Computed values

r²SCAN gives stannite CZTSe (+1% isotropic strain within the (110) plane) a mean atomic volume of 23.4 Å3/atom. As measured, unstrained Cu2ZnSnSe4 (I-42m) has a volume of 22.93 Å³/atom (diffraction).
rev-vdW-DF2 gives distrontium cuprate (Immm) (+2% uniaxial strain parallel to [001]) a mean atomic volume of 14.7 Å3/atom. As measured, unstrained Sr2CuO3 (Immm) has a volume of 14.54 Å³/atom (diffraction).
r²SCAN gives AuCrO₂ (R3̄m) (remark: not the ground state) a mean atomic volume of 12.0 Å3/atom.
r²SCAN predicts that Al4N3P (Pm) has a mean atomic volume of 12.5 Å3/atom.
r²SCAN predicts that cadmium silicon phosphide (I4̄2d) has a mean atomic volume of 21.2 Å3/atom.
r2SCAN+SOC gives Ga₂AlSbAs₂ (C222) a mean atomic volume of 20.3 Å3/atom.
PET-MAD-S 1.6 (machine-learned potential) predicts that Mg2Pd3Sn (C2/m) has a mean atomic volume of 16.4 Å3/atom.
HSEsol gives Zr2Ti (I4/mmm) a mean atomic volume of 20.4 Å3/atom.